First-principles data

AuNbTi (P4/nmm) / SCAN / cell volume per atom: 17.1 Å³ per atom
NbWRu6Si4 (I4/mmm), at 6 GPa / PET-OMat-S (machine-learned potential) / cell volume per atom: 13.2 Å³ per atom
ordered In0.2Ga0.8N (I-4m2) / DFT-PBEsol / cell volume per atom: 12.1 Å³ per atom
ordered Mg0.25Hg0.5Zn0.25Te (R3m) / DFT-r2SCAN / cell volume per atom: 33.3 Å³ per atom
RhNb (P2_1/m) / optB86b-vdW / cell volume per atom: 15.9 Å³ per atom; vs observed: RhNb (P4/mmm): volume = 15.38 Å³/atom (diffraction)
HgCu2GeS2Te2 (Fmm2), -1.6% (010) biaxial strain / DFT-r2SCAN / cell volume per atom: 23.7 Å³ per atom
Sc2HfNbGe2 (P-4m2) / DFT-r2SCAN / cell volume per atom: 19.7 Å³ per atom
In3NiPd (P3m1) / TM / cell volume per atom: 18.5 Å³ per atom
InCoIrLu (Imm2) / DFT-r2SCAN / cell volume per atom: 16.7 Å³ per atom
CaMg2SbAs (P3m1) / DFT-r2SCAN / cell volume per atom: 25.9 Å³ per atom
MnNi2Al3 (P4/mmm) / DFT-r2SCAN (remark: doubtful) / cell volume per atom: 12.4 Å³ per atom
W2NbTiN4 (Amm2) / SG4 / cell volume per atom: 10.0 Å³ per atom
ordered Mg0.2Hg0.8S0.2Te0.8 (Imm2), uniaxial strain ε = -3% along [001] / PBEsol+D3 / cell volume per atom: 30.9 Å³ per atom
Pt5CdP (P4/mmm) / DFT-r2SCAN / cell volume per atom: 15.7 Å³ per atom
CuMo3 (Cmmm) / PET-OMAD-S (machine-learned potential) / cell volume per atom: 14.4 Å³ per atom
Ca6Se4S (C2) / DFT-PBEsol / cell volume per atom: 26.5 Å³ per atom
ZrSnHfSe5Te (Cm) / rVV10 / cell volume per atom: 27.7 Å³ per atom
V2YLaO8 (I-4m2) / DFT-PBEsol / cell volume per atom: 14.0 Å³ per atom
Au2Pd3Ba (P6/mmm) / DFT (LDA) / cell volume per atom: 19.3 Å³ per atom
CaGeC (P4/nmm) / SCAN / cell volume per atom: 18.0 Å³ per atom
Freon 12 (Fdd2), under 1.5 GPa / r²SCAN+D3(BJ) / cell volume per atom: 17.2 Å³ per atom
NbMo2C2 (R-3m) / DFT-HSE06 / cell volume per atom: 11.8 Å³ per atom
molybdenum diarsenide (C2/m), uniaxial strain ε = +3% along [001] / DFT-PBEsol / cell volume per atom: 16.8 Å³ per atom; vs observed: unstrained MoAs2 (C2): volume = 16.77 Å³/atom (diffraction)
RhRu2 (R32) / DFT-r2SCAN / cell volume per atom: 13.5 Å³ per atom